PET-OMat-S (machine-learned potential) predicts that intermetallic Y2HfCu6 (No. 191) (remark: without LO-TO splitting) has an ω_max(Γ) of 246 1/cm.
SevenNet-l3i5 (machine-learned potential) gives CrV4CN4 (No. 107) (remark: without LO-TO splitting) an ω_max(Γ) of 836 1/cm.
PET-OMat-S (machine-learned potential) predicts that Ru2V2CN3 (Cmmm) (remark: without LO-TO splitting) has an ω_max(Γ) of 752 1/cm.
PBEsol predicts that Os6BSi2 (No. 189) (remark: without LO-TO splitting) has an ω_max(Γ) of 655 1/cm.
MACE-MPA-0 (machine-learned potential) gives CuCePO (No. 166) (remark: without LO-TO splitting) an ω_max(Γ) of 353 1/cm.
Experimentally, CO2 (alpha-CO2 (cubic), Pa-3) has a highest zone-centre phonon of 2344 cm⁻¹ (film, 65 K, infrared transmission spectroscopy). rVV10 predicts that carbon dioxide (No. 60) (external pressure of 8 GPa) (remark: without LO-TO splitting) has an ω_max(Γ) of 2343 1/cm.
HSE06 predicts that sodium ruthenium sulfide (NaRuS2) (No. 164) (remark: without LO-TO splitting) has an ω_max(Γ) of 325 1/cm.
MACE-MPA-0 (machine-learned potential) gives Sn7S2Se2Te3 (No. 166) (remark: without LO-TO splitting) an ω_max(Γ) of 206 1/cm.
MACE-MPA-0 (machine-learned potential) predicts that Fe2Ca3O5I2 (No. 139) (remark: without LO-TO splitting) has an ω_max(Γ) of 659 1/cm.
PET-OMat-S (machine-learned potential) predicts that AgIrPt4Al8 (P2/m) (remark: without LO-TO splitting) has an ω_max(Γ) of 383 1/cm.
PBEsol predicts that lead zirconium oxide (Pb2ZrO4) (No. 139) (remark: without LO-TO splitting) has an ω_max(Γ) of 545 1/cm.
PBEsol gives intermetallic Ta2NbRe4 (No. 12) (remark: without LO-TO splitting) an ω_max(Γ) of 256 1/cm.